r2SCAN gives LaPt5 (space group P6/mmm, no. 191) (-0.8% uniaxial strain along [1-100]) a lattice parameter a of 5.394 Å, a lattice constant c of 4.414 Å, a density of 16.54 g/cm3, a mean nearest-neighbour distance of 2.765 Å, a shortest Pt–neighbor distance in the first coordination shell of 2.697 Å and a longest center-to-vertex distance in the Pt coordination polyhedron of 2.721 Å. In the lab, unstrained LaPt5 (P6/mmm) shows a = 5.39, c = 4.38 Å (quoted from Pearson's handbooks).
PET-OMAD-S (machine-learned potential) gives Ga3BP3Sb (space group Pmm2, no. 25) (remark: without LO-TO splitting) a highest phonon wavenumber at q = 0 (without LO–TO splitting) of 576 cm⁻¹.
PBEsol predicts that HfZrO4 (space group I-4m2, no. 119) has a volume of 14.0 Å^3/atom.
r2SCAN+D3(BJ) predicts that Al4Se3S (space group P3m1) has a lowest zone-centre optic mode frequency (negative when imaginary) of 21.94 cm⁻¹.
PBEsol predicts that MnS2 (space group Pa-3) (-0.75% uniaxial strain along [111]) has a DOS within ~0.4 eV of E_F of 0.636 states/eV per atom, a spin polarization ratio near the Fermi energy of -94.55 %, a maximum local spin moment of 1.108 μB, a strain energy of 0.532 meV per atom and a tension-positive uniaxial stress of -1.548 GPa. Experimentally, unstrained MnS2 (pyrite, Pa-3) has an ordered moment of 5 μB (for Mn).
PBE predicts that HfN (space group Fm-3m, no. 225) (on the lattice of HfC) has a theoretical band-gap energy of 0.00 eV. When unstrained HfN (Fm-3m) is measured, the band gap is 0 eV (a metal, no gap).
PBE+U predicts that RbCdVF6 (space group Imma) has a formation energy of -2.98 eV/atom.
PBE predicts that In2GeHfO7 (space group Cm, no. 8) has a theoretical direct band gap of 2.213 eV.
PBE gives high-temperature hexagonal CsCuCl3 (at 1.5 GPa) a lattice parameter a of 7.112 Å, a lattice constant c of 5.925 Å, a density of 3.874 g/cm3, a mean nearest-neighbour distance of 2.665 Å, a shortest Cl–neighbor distance in the first coordination shell of 2.442 Å and a longest center-to-vertex distance in the Cl coordination polyhedron of 2.442 Å. Measurements on CsCuCl3 (α, hexagonal perovskite, P63/mmc) at ambient pressure find a = 7.245, c = 6.15 Å (466 K).
optB88-vdW predicts that ScGaN2 (space group R-3m, no. 166) has an electron band mass of 0.53 mₑ.
PBE predicts that Cr4NbN5 (space group Immm) (on the lattice of Ti4NbN5) has a DOS within ~0.2 eV of E_F of 0.424 states/eV per atom, a spin polarization ratio near the Fermi energy of 27.83 % and a maximum local spin moment of 2.476 μB.
PBE gives YScAlN3 (space group P3m1, no. 156) a lowest zone-centre optic mode frequency (negative when imaginary) of 145.1 cm⁻¹.
PET-OMAD-S (machine-learned potential) gives PdNiSi2 (space group P2_1/m, no. 11) (-1% biaxial strain in the (001) plane) a volume of 13.1 Å^3/atom.
PBEsol gives InGaN2 (space group P4/mmm) (on the lattice of InScN2) a G_H of 88.26 GPa, a Young's modulus (Voigt–Reuss–Hill average) of 218.6 GPa, a C11 of 297.0 GPa, a C12 of 25.32 GPa, a C13 of 105.9 GPa and a C33 of 188.8 GPa.
MACE-MPA-0 (machine-learned potential) predicts that B2 HfCo (space group Pm-3m) (remark: not the ground state) has an incompressibility of 145 GPa.
LAK gives Sc2GaN3 (space group P-3m1, no. 164) (+1.2% biaxial strain in the (0001) plane) a harmonic mean of the directional hole effective masses of 0.692 mₑ, a strain energy of 4.726 meV per atom and a mean in-plane stress σ_∥ (positive = tensile) of 6.076 GPa.
PBEsol predicts that GeSi3O8 (space group P312, no. 149) (P312 order with 50% unlike pairs) has a formation energy of -2.46 eV/atom.
PET-OMat-S (machine-learned potential) predicts that InAlN2 (space group P3m1, no. 156) has an incompressibility of 147 GPa.
MACE-MPA-0 (machine-learned potential) predicts that CdB4Ge (space group Pmmm, no. 47) (remark: doubtful: it relaxed to a cell whose proportions differ from the given one's by over 8%; without LO-TO splitting) has a highest phonon wavenumber at q = 0 (without LO–TO splitting) of 541 cm⁻¹.
PBEsol predicts that NaLaHfTiO6 (space group F-43m, no. 216) has a formation energy of -3.11 eV/atom.
CHGNet 0.3.0 (machine-learned potential) predicts that In3GaN4 (space group P3m1) has a volume of 15.0 Å^3/atom.
SevenNet-0+D3(BJ) (machine-learned potential) gives ZnSnP2 (space group Aem2, no. 39) a volume of 22.4 Å^3/atom.
PBE+D3(BJ) predicts that TiMoS4 (space group P-6m2) (on the lattice of WMoS4) (remark: doubtful) has a DOS within ~0.2 eV of E_F of 0.153 states/eV per atom.
r2SCAN+SOC predicts that Al2PBi (space group R-3m, no. 166) (+2.4% biaxial strain in the (0001) plane) (remark: doubtful: it includes the strain energy of another functional's geometry) has a strain energy of -2.848 meV per atom.